Computed values

Q: What does PET-OMAD-S+D3(BJ) (machine-learned potential) give for TiSnS4 (space group P3m1)?
A: The ΔH$_{f}$ is -0.99 eV/atom.

Task: estimate the GGA-PBEsol result for VGe$_{3}$ (space group Pm$\bar{3}$n) (uniaxial [111] strain of +0.75%).
Answer: calculated band gap 0.00 eV

Task: estimate the HSE06@PBE result for Zn2Sn2P3As (space group C2) (+2% biaxial strain in the (010) plane).
Answer: calculated minimum direct band gap 1.161 eV

Task: estimate the GGA-PBEsol result for CuCo$_{2}$Ni (space group P4/mmm).
Answer: DOS within ~0.2 eV of E$_{F}$ 1.312 states/eV per atom, mean carrier speed at the Fermi energy 2.477 10⁵ m/s, spin polarization around the Fermi energy -75.25 % and highest spin magnetic moment among all atomic sites 1.661 μ_B

Q: What does GGA-PBEsol give for pyrochlore-type Sc$_{2}$Si$_{2}$O$_{7}$ (P = 6 GPa) (remark: without LO-TO splitting)?
A: The top zone-centre optical mode is 887 cm⁻¹.

Q: What does GFN1-xTB (tight binding) give for In$_{6}$N$_{5}$P (space group Cm)?
A: The lowest q = 0 optical phonon frequency ν$_{opt}$ (minus sign if imaginary) is 42.34 cm⁻¹.

Task: estimate the PW91 result for L12 AuCu$_{3}$ (space group Pm$\bar{3}$m) (P = 16 GPa).
Answer: DOS within ~0.2 eV of E$_{F}$ 0.244 states/eV per atom and mean carrier speed at the Fermi energy 8.873 10⁵ m/s

Q: What does MACE-MPA-0 (machine-learned potential) give for Al$_{3}$Te$_{4}$ (space group Fd$\bar{3}$m)?
A: The ΔH$_{f}$ is -0.40 eV/atom.

Q: What does r2SCAN meta-GGA give for Hf$_{6}$CN$_{3}$ (space group Pm) (+1.5% isotropic strain within the (100) plane) (remark: doubtful)?
A: The strain-induced change in total energy is 9.356 meV/atom.

Task: estimate the DFT-LDA result for GaAlS3 (space group R-3).
Answer: harmonic mean of the directional hole effective masses 0.593 mₑ, polycrystalline shear modulus in the Voigt-Reuss-Hill approximation 41.82 GPa, modulus of elasticity (Hill average) 110.4 GPa, C11 176.6 GPa and C12 79.01 GPa

Q: What does WC give for Fe2P-type Pd$_{2}$Si?
A: The DOS within ~0.2 eV of E$_{F}$ is 0.202 states/eV per atom.

Q: What does GGA-PBEsol give for BaI$_{2}$ (space group Pnma)?
A: The a-axis length is 8.763 angstrom, the b-axis lattice constant is 5.224 angstrom, the cell length c is 10.57 angstrom, the theoretical density is 5.368 g/cm^3 and the mean nearest-neighbour (NN) spacing is 3.467 angstrom.
In experiments on BaI2 (Pnma), a = 8.922, b = 5.304, c = 10.695 Å (quoted from Brackett et al., on the paper's own axes) and the density is 5.15 g/cm³ (printed as specific gravity).

Task: estimate the GGA-PBE result for FeB-type HfSi (space group Pnma).
Answer: longest Si–neighbour distance in the first coordination sphere 2.893 angstrom

Q: What does DFT-LDA give for Mn$_{2}$Al$_{2}$PbSi (space group P4mm) (alternating spin-up and spin-down (001) planes)?
A: The DOS within ~0.4 eV of E$_{F}$ is 0.753 states/eV per atom, the highest spin magnetic moment among all atomic sites is 1.415 μ_B and the total energy relative to the ferromagnetically initialized calculation is 5.75 meV per Mn atom.

Q: What does GGA-PBEsol give for HfZrTi$_{2}$Si$_{8}$ (space group Amm2) (+1% isotropic strain within the (001) plane)?
A: The DOS within ~0.4 eV of E$_{F}$ is 0.281 states/eV per atom, the strain-induced change in total energy is 3.041 meV/atom and the mean in-plane stress (negative in compression) is 3.190 GPa.

Q: What does DFT-LDA give for a 2D sheet of FeSe (remark: doubtful; without LO-TO splitting)?
A: The top zone-centre optical mode is 359 cm⁻¹.